Calculated properties

Task: estimate the DFT-PBEsol result for CsCl-type CoSi (Pm-3m).
Answer: V/N 10.4 A^3/atom

Q: What does DFT-PBEsol give for TiPtSi2 (Pmmm) (under uniaxial strain of -3.6% in the [010] direction)?
A: The average DOS within approximately ±0.4 eV of the Fermi level is 0.542 states/eV per atom, the energy difference ΔE with respect to the unstrained lattice is 1.474 meV/atom and the tension-positive uniaxial stress is -1.330 GPa.

Q: What does PW91 give for B1 ScN ((001) biaxial strain, ε = +3%)?
A: The average DOS within approximately ±0.2 eV of the Fermi level is 0.019 states/eV per atom.

Q: What does DFT-PBE give for Hf2VMoSi4 (Pmmm)?
A: The V/N is 15.6 A^3/atom.

Q: What does EAM (force field) give for Fe8Co5Ni3 (P2/m) ((001) biaxial strain, ε = -1.6%) (remark: doubtful: it relaxed to a cell whose proportions differ from the given one's by over 8%)?
A: The energy difference ΔE with respect to the unstrained lattice is 2.783 meV/atom and the mean in-plane stress σ∥ (positive = tensile) is -2.397 GPa.

Q: What does DFT-PBEsol give for K2AgCoF6 (Fm-3m) ((001) biaxial strain, ε = +1%) (remark: doubtful: the cells may differ in a second way, such as a distortion that only some of them made, so their differences needn't come from the stated change)?
A: The net magnetization is 0.34 μB/atom.

Q: What does DFT (r2SCAN) give for TiSi6C7 (R3m) (+1.5% biaxial strain in the (0001) plane)?
A: The calculated smallest direct gap is 1.736 eV.

Q: What does SevenNet-l3i5 (machine-learned potential) give for PtCoGeSi (Pmc21) (-3% uniaxial strain along [100])?
A: The V/N is 14.3 A^3/atom.

When BaMnSb2 (I4/mmm) is measured, the ordered moment is 3.95 μB (for Mn, at 4 K, by neutron diffraction, on a single crystal).
Q: What does PBEsol0 give for BaMnSb2 (I-4m2) (at a pressure of 8 GPa)?
A: The largest atomic spin magnetic moment is 4.219 μ_B.

Q: What does MACE-MPA-0 (machine-learned potential) give for KNbO3 (Pm-3m)?
A: The total energy with respect to the Amm2 structure is 12.54 meV/atom.

Measurements on unstrained NaCl (phase not stated) find a band gap of 8.5 eV (approximate, exciton absorption not clearly separated, optical absorption).
Q: What does HSE06@PBE give for NaCl (P63mc) (on the lattice of AgCl)?
A: The calculated band-gap energy is 6.59 eV.

Task: estimate the DFT (r2SCAN) result for TiTaSi2 (Pmm2).
Answer: average DOS within approximately ±0.2 eV of the Fermi level 0.492 states/eV per atom and mean Fermi velocity ⟨vF⟩ 5.420 10⁵ m/s

Task: estimate the DFT (r2SCAN) result for AlNbO4 (Cmmm) (+3% uniaxial strain along [001]).
Answer: calculated band-gap energy 1.79 eV

Q: What does PW91 give for GaH2F (P4/mmm) (remark: without LO-TO splitting)?
A: The highest-frequency Γ mode without LO–TO splitting is 1653 cm⁻¹.

Q: What does DFT (r2SCAN) give for GaPO4 (I-4)?
A: The K0 is 28 GPa.

Q: What does MACE-MPA-0 (machine-learned potential) give for FePt4Co3 (P-4m2) (-0.75% biaxial strain in the (001) plane)?
A: The energy difference ΔE with respect to the unstrained lattice is 1.493 meV/atom and the mean in-plane stress σ∥ (positive = tensile) is -2.374 GPa.